We ran DFT-PBEsol on Zn4S3Se in P3m1 (at 1.5 GPa) and found that its mean atomic volume is 20 Å3/atom.
Experiment gives MgS (Fm-3m) a bulk modulus of 78.9 GPa (powder, high-pressure equation of state). When wurtzite magnesium monosulfide is calculated with PET-OMat-S (machine-learned potential), the bulk modulus K is 55 GPa.
We ran HSE06@PBE on Li16Ta2P8O in No. 148 and found that its computed energy gap is 2.5 eV.
When MgBi in No. 187 ((0001)-plane biaxial strain: +1%) is calculated with DFT (LDA), the computed energy gap is 0.0 eV.
When ScTi2BiO6 in R3 is calculated with SevenNet-0 (machine-learned potential) (remark: doubtful: it relaxed to a cell whose proportions differ from the given one's by over 8%), the minimum optical phonon frequency ω_min at the Γ point (imaginary modes negative) is 79.46 cm⁻¹.
We ran non-SCC DFTB (tight binding) on alpha-quartz SiO2 in P3121 (-1.5% biaxial strain in the (0001) plane) and found that its minimum optical phonon frequency ω_min at the Γ point (imaginary modes negative) is 118.1 cm⁻¹.
We ran DFT-PBEsol on KAl2Ga in No. 216 (keeping the KIn2Ga lattice) and found that its second-order elastic constant C11 is 23.26 GPa and its second-order elastic constant C12 is 8.08 GPa.
We ran DFT-PBE on LaInGe in No. 187 and found that its formation enthalpy is -0.6 eV per atom.